Experiment gives unstrained SrTiO3 (cubic perovskite, Pm-3m) a smallest direct gap of 3.77 eV (single crystal, 300 K, spectroscopic ellipsometry). GGA-PBE predicts that tausonite (strontium titanate) (+4.5% biaxial strain in the (001) plane) has a calculated Eg^dir of 2.018 eV. B3LYP predicts that InGa3TeSe3 [No. 156] (+2% uniaxial strain along [11-20]) (remark: doubtful: the step to a band edge, which was taken from another method's bands, may not hold here) has a calculated Eg^dir of 0.806 eV. HSE06@PBE predicts that AlB2P2As [No. 119] has a calculated Eg^dir of 1.418 eV. Experiment gives unstrained BaTiO3 (tetragonal, P4mm) a smallest direct gap of 3.05 eV (single crystal, 298 K, from k^2 extrapolation, optical absorption edge). GW (G₀W₀@PBE) gives tetragonal barium titanate [No. 99] (+0.8% uniaxial strain along [001]) a calculated Eg^dir of 3.947 eV. GGA-PBE gives SnGeO2 [P4/nmm] a calculated Eg^dir of 1.991 eV. HSE06+D3(BJ) gives ordered In0.25Ga0.75Se [No. 156] (-1.2% uniaxial strain along [11-20]) a calculated Eg^dir of 1.485 eV. HSE06@PBE predicts that Cd2MgTe3 [No. 119] has a calculated Eg^dir of 1.978 eV. r²SCAN gives antifluorite sodium telluride a calculated Eg^dir of 2.683 eV. HSE06@PBE gives GeSi5 [No. 6] a calculated Eg^dir of 1.216 eV. GGA-PBE predicts that ZnInAlS4 [No. 82] (on the lattice of ZnGaAlS4) has a calculated Eg^dir of 2.381 eV. HSE gives YScInN3 [No. 156] a calculated Eg^dir of 3.222 eV. As measured, unstrained Ta2O5 (Amm2) has a band gap of 4.0 eV (powder, diffuse reflectance). HSE06@PBE predicts that Ta2O5 [Pmmn] (-1.5% uniaxial strain along [010]) has a calculated Eg^dir of 4.863 eV.